Calculated properties

Task: estimate the PBEsol result for trigonal PtCuAl (P3m1) (remark: without LO-TO splitting).
Answer: top optical phonon 349 cm-1

Experiment gives unstrained ZnSe (zinc blende, F-43m) a highest zone-centre phonon of 205 cm⁻¹ (powder, 300 K, Raman scattering).
Q: What does Stillinger-Weber (force field) give for zinc blende ZnSe (+2% equibiaxial strain in (111), other strain components zero) (remark: without LO-TO splitting)?
A: The top optical phonon is 326 cm-1.

Task: estimate the PET-OMAD-S (machine-learned potential) result for hexagonal titanium (P6/mmm) (at 3 gigapascals) (remark: without LO-TO splitting).
Answer: top optical phonon 211 cm-1

Experimentally, unstrained AlAs (zinc blende, F-43m) has a highest zone-centre phonon of 363 cm⁻¹ (Raman).
Q: What does PBEsol give for B3 aluminium arsenide (uniaxial strain ε = +1.6% along [001]) (remark: without LO-TO splitting)?
A: The top optical phonon is 353 cm-1.

Q: What does PBEsol give for Sc2YN3 (I4/mmm) (remark: without LO-TO splitting)?
A: The top optical phonon is 587 cm-1.

Task: estimate the PBEsol result for cubic Li2PdAl (F-43m) (remark: without LO-TO splitting).
Answer: top optical phonon 439 cm-1

Task: estimate the PBE result for cubic NbIr3 (Pm-3m) (fixed HfIr3 cell) (remark: without LO-TO splitting).
Answer: top optical phonon 148 cm-1

Task: estimate the PBE result for NaCl-type lanthanum monotelluride (-4.5% equibiaxial strain in (111), other strain components zero) (remark: without LO-TO splitting).
Answer: top optical phonon 175 cm-1